DFT results

Calculations on B2 nickel monoaluminide (Pm-3m) with MEAM (force field) yield a longitudinal speed of sound in a polycrystal of 6.537 km/s, a transverse speed of sound in a polycrystal of 3.480 km/s and an elastic Debye temperature of 507.0 K. Calculations on murdochite-type Mg6MnO8 with MACE-MPA-0 (machine-learned potential) yield a longitudinal speed of sound in a polycrystal of 8.509 km/s, a transverse speed of sound in a polycrystal of 5.083 km/s and an elastic Debye temperature of 770.8 K. Calculations on iridium oxide (IrO2) (Fm-3m) (on the lattice of HfO2) with SevenNet-0 (machine-learned potential) yield a longitudinal speed of sound in a polycrystal of 5.120 km/s, a transverse speed of sound in a polycrystal of 2.454 km/s and an elastic Debye temperature of 370.6 K. Calculations on beta-AlCo with MACE-MPA-0 (machine-learned potential) yield a longitudinal speed of sound in a polycrystal of 7.475 km/s, a transverse speed of sound in a polycrystal of 4.339 km/s and an elastic Debye temperature of 633.7 K. When it is measured, the Debye temperature is 630 K (calorimetric, adiabatic low-temperature calorimetry). Calculations on rocksalt indium nitride (Fm-3m) with DFT (LDA) yield a longitudinal speed of sound in a polycrystal of 6.157 km/s, a transverse speed of sound in a polycrystal of 3.561 km/s and an elastic Debye temperature of 508.0 K. Experimentally, InN (wurtzite, P63mc) has a Debye temperature of 660 K (calorimetric, calorimetry). With MACE-MPA-0 (machine-learned potential), we obtain for antifluorite Mg2Sn (Fm-3m) a longitudinal speed of sound in a polycrystal of 4.521 km/s, a transverse speed of sound in a polycrystal of 2.478 km/s and an elastic Debye temperature of 277.9 K. Measurements on Mg2Sn (Fm-3m) find a Debye temperature of 340 K (from elastic constants, from measured elastic constants). With SevenNet-0 (machine-learned potential), we obtain for fluorite-type copper dialuminide (Fm-3m) a longitudinal speed of sound in a polycrystal of 6.010 km/s, a transverse speed of sound in a polycrystal of 2.766 km/s and an elastic Debye temperature of 368.3 K. Measurements on CuAl2 (I4/mcm) find a Debye temperature of 402 K (single crystal, from elastic constants, pulse-echo-overlap elastic constants at 4.2 K). With PET-OMat-S (machine-learned potential), we obtain for the Ru-Co-Al compound RuCoAl2 (Fm-3m) a longitudinal speed of sound in a polycrystal of 6.833 km/s, a transverse speed of sound in a polycrystal of 3.912 km/s and an elastic Debye temperature of 555.4 K.